Simulation summary

TiFeCoSi [F4̄3m] | DFT-PBEsol | atomic volume: 11.3 Å^3/atom
MgAu₂Al [P4/mmm] | DFT-r2SCAN | atomic volume: 16.6 Å^3/atom
BaAg₂Si₂ [I4/mmm], (110) in-plane biaxial strain of -2% | optB88-vdW | atomic volume: 21.5 Å^3/atom
Ir₂CoNi [C2/m], ε_[100] = +1.5%, uniaxial | DFT-r2SCAN | atomic volume: 12.9 Å^3/atom
AlBP₂ [P3m1], ε_[11̄00] = +1.5%, uniaxial | DFT-r2SCAN | atomic volume: 16.1 Å^3/atom
VHfTaC₃ [Imm2] | MS-B86bl | atomic volume: 10.9 Å^3/atom
LaAuO₂ [R3̄m] | optPBE-vdW | atomic volume: 19.8 Å^3/atom
α-mercury(II) sulfide | r2SCAN+D3(BJ) | atomic volume: 24.1 Å^3/atom [measured: volume = 23.55 Å³/atom (diffraction)]
rock-salt InAs [Fm-3m], -2% biaxial strain in the (001) plane | HISS | atomic volume: 21.9 Å^3/atom [measured: unstrained InAs (F-43m): volume = 27.79 Å³/atom (diffraction)]
defect chalcopyrite zinc indium telluride | DFT (LDA) | atomic volume: 31.6 Å^3/atom
Ti₂MoSn [Cmcm] | DFT-HSE06 | atomic volume: 16.9 Å^3/atom
ScPdCu₄ [F4̄3m] | DFT-r2SCAN | atomic volume: 13.4 Å^3/atom
Hf₄GaP [I422] | SevenNet-0 (machine-learned potential) | atomic volume: 18.9 Å^3/atom
rhombohedral yttrium oxide chloride | r2SCAN+D3(BJ) | atomic volume: 19.2 Å^3/atom [measured: YOCl (P4/nmm): volume = 16.75 Å³/atom (diffraction)]
ordered K₀.₅Na₀.₅AlSi [P4mm] | DFT (LDA) | atomic volume: 21.9 Å^3/atom
MgCu₂GeTeSe₃ [Cm] | DFT-PBEsol | atomic volume: 23.6 Å^3/atom